Within DFT (PBEsol), B3 BeSe (at 4 gigapascals) is found to have an isotropic shear modulus μ (Hill approximation) of 56.79 GPa, a VRH Young's modulus of 142.1 GPa, a single-crystal elastic constant C11 of 148.2 GPa, a single-crystal elastic constant C12 of 68.78 GPa and a single-crystal elastic constant C44 of 72.20 GPa.
B2 ScAg was studied in DFT (PBEsol), where its theoretical density equals 6.568 g cm⁻³, its mean nearest-neighbour distance equals 2.928 Å, its lattice parameter a equals 3.381 Å and its average distance from the Sc site to its 8 nearest neighbors equals 2.928 Å. In experiments on it, a = 3.412 Å (CsCl type, 298 K).
BaH2 (space group Fm-3m) was studied in PET-OMAD-S (machine-learned potential), where its isotropic shear modulus μ (Hill approximation) equals 19.41 GPa, its VRH Young's modulus equals 48.21 GPa, its single-crystal elastic constant C11 equals 52.14 GPa, its single-crystal elastic constant C12 equals 20.69 GPa, its single-crystal elastic constant C44 equals 22.33 GPa and its Voigt-Reuss-Hill Poisson ratio ν_VRH equals 0.242.
Ti2CS (space group P63/mmc) (biaxial ε∥ = +1%, (0001) plane) was studied in PW91, where its volume equals 13 Å3/atom. Experiment gives unstrained Ti2CS (P63/mmc) a volume of 12.49 Å³/atom (diffraction).
Within r2SCAN meta-GGA, Sc3AlC (space group Pm-3m) (on the lattice of Ti3AlC) (remark: doubtful) is found to have a DOS within ~0.2 eV of EF of 0.152 states/eV per atom.
Within DFT (PBE), B2NP (space group P3m1) is found to have a calculated bandgap energy of 0.4 eV.
Within DFT (PBEsol), Sr4TeO3 (space group Pm-3m) is found to have a theoretical density of 4.703 g cm⁻³, a mean nearest-neighbour distance of 2.853 Å, a lattice parameter a of 5.706 Å, an average distance d_avg from O to the 6 nearest atoms of 2.853 Å and an average distance d_avg from Te to the 6 nearest atoms of 2.853 Å.
w-BN (biaxial ε∥ = -1.6%, (11-20) plane) was studied in mBJ, where its hole effective mass mh* harmonically averaged over directions equals 0.711 m₀.
Within PET-OMAD-S (machine-learned potential), perovskite KMgF3 (space group Pm-3m) (remark: without LO-TO splitting) is found to have a top zone-centre optical mode of 469 1/cm. As measured, it has a highest zone-centre phonon of 456.7 cm⁻¹ (single crystal, infrared reflectivity at room temperature).
NaInO2 (space group R-3m) (biaxial ε∥ = +1.2%, (0001) plane) was studied in DFT (PBEsol), where its transverse wave speed cT in a polycrystalline solid equals 3.173 km s⁻¹ and its θD^el equals 450.4 K.
Within WC, zinc-blende AlP (biaxial ε∥ = +0.8%, (110) plane) is found to have a volume of 21 Å3/atom.
Within DFT (PBEsol), HfSi2 (space group Fddd) is found to have a volume of 16 Å3/atom. Experimentally, HfSi2 (Cmcm) has a volume of 16.23 Å³/atom (diffraction).
Within revPBE, fcc Ca (space group Fm-3m) is found to have a volume of 42 Å3/atom. As measured, Ca (Fm-3m) has a volume of 43.63 Å³/atom (299 K, diffraction).
Within GW (G₀W₀@PBEsol), ordered AlAs0.75P0.25 (space group P-43m) is found to have a calculated bandgap energy of 1.8 eV.
Within DFT (PBEsol), Ca2AsI (space group R-3m) is found to have a volume of 30 Å3/atom. In experiments on it, the volume is 31.10 Å³/atom (diffraction).
NbP2 (space group P6/mmm) was studied in DFT (PBE), where its volume equals 15 Å3/atom.
Within DFT (PBE), ZnSnP2 (space group I-42d) (in the unit cell of ZnSnAs2) is found to have an isotropic shear modulus μ (Hill approximation) of 33.09 GPa, a VRH Young's modulus of 75.52 GPa, a single-crystal elastic constant C11 of 67.82 GPa, a single-crystal elastic constant C12 of 18.35 GPa, a single-crystal elastic constant C13 of 18.32 GPa and a single-crystal elastic constant C33 of 70.27 GPa.
Within DFT (PBEsol), ordered Sc0.5Ga0.5N (space group P3m1) (biaxial ε∥ = +2%, (0001) plane) is found to have an electron effective mass of 0.19 m₀.
Within GW (G₀W₀@PBE), GaAlO3 (space group R3m) is found to have a calculated bandgap energy of 3.9 eV. Experiment gives GaAlO3 (alloy, R-3c) a band gap of 6.45 eV (film, XPS energy-loss onset).
RuIrAgMo (space group P3m1) was studied in DFT-LDA, where its formation energy per atom equals 0.2 eV per atom.
Within PBEsol on HSE06 bands with spin–orbit coupling, ZnSe is found to have an isotropic average of the electron mobility at T = 300 K of 791.3 cm² V⁻¹ s⁻¹ and a μp at 300 K (isotropic average) of 76.71 cm² V⁻¹ s⁻¹. In experiments on it, the electron mobility is 540 cm²/(V s) (300 K, drift mobility, purest material) and the hole mobility is 28 cm²/(V s) (zincblende, 300 K, intrinsic).
InSb was studied in DFT (PBE), where its polycrystalline longitudinal elastic wave velocity vl equals 3.420 km s⁻¹, its transverse wave speed cT in a polycrystalline solid equals 1.897 km s⁻¹ and its θD^el equals 190.0 K. In the lab, it shows a longitudinal speed of sound of 3.66 km/s (298 K), a transverse speed of sound of 1.91 km/s (293 K) and a Debye temperature of 202.5 K (zincblende, from elastic constants, referred to 0 K).
Zn2TeSe (space group P-4m2) was studied in DFT-LDA, where its volume equals 24 Å3/atom.
Within r2SCAN meta-GGA, cubic CdF2 (biaxial ε∥ = +1.6%, (001) plane) (remark: doubtful) is found to have a hole effective mass mh* harmonically averaged over directions of 2.669 m₀.
Within PET-OMAD-S (machine-learned potential), zinc-blende BeS (space group F-43m) (at 6 GPa) is found to have an orientation-averaged phonon thermal conductivity at 300 K of 278.9 W/(m K) and an isotopically pure lattice thermal conductivity κ_pure at 300 K, averaged over x, y and z of 323.6 W/(m K).
Within HSE06 hybrid DFT, cubic BAs (space group F-43m) (+3% biaxial strain in the (001) plane, other dimensions held) is found to have a calculated lowest direct bandgap of 3.778 eV. Experiment gives unstrained BAs (F-43m) a smallest direct gap of 4.12 eV (298 K, ellipsometry).
ScGaAlN3 (space group P3m1) (in the unit cell of ScInAlN3) was studied in PBE0, where its calculated lowest direct bandgap equals 3.967 eV.
L10 PdZn (space group P4/mmm) was studied in DFT (PBE), where its DOS within ~0.2 eV of EF equals 0.224 states/eV per atom, its average band velocity magnitude at EF equals 10.54 10⁵ m/s, its Drude ħω_p (rms average over x, y and z) equals 7.072 eV, its ab-plane unscreened plasma frequency equals 6.070 eV, its intraband plasma frequency ωp (E ∥ c) equals 8.737 eV and its ρ × λ (directional average) equals 11.29 10⁻¹⁶ Ω m².
Within PET-MAD-S 1.6 (machine-learned potential), CaMg3S4 (space group Pm-3m) is found to have an orientation-averaged phonon thermal conductivity at 300 K of 7.828 W/(m K) and an isotopically pure lattice thermal conductivity κ_pure at 300 K, averaged over x, y and z of 7.947 W/(m K).
PbCdSe2 (space group R-3m) was studied in DFT (PBEsol) (remark: without LO-TO splitting), where its top zone-centre optical mode equals 152 1/cm.
Within DFT (PBEsol), wurtzite BP (+2% biaxial strain in (0001), no Poisson relaxation) (remark: without LO-TO splitting) is found to have a top zone-centre optical mode of 781 1/cm. Experimentally, unstrained BP (zinc blende, F-43m) has a highest zone-centre phonon of 794 cm⁻¹ (300 K, Raman scattering).
wurtzite GaN (space group P63mc) (-2.25% biaxial strain in the (0001) plane, other dimensions held) was studied in PBEsol+D3, where its energy relative to the unstrained structure equals 20.63 meV per atom and its direction-averaged in-plane stress σip (positive for tension) equals -12.56 GPa.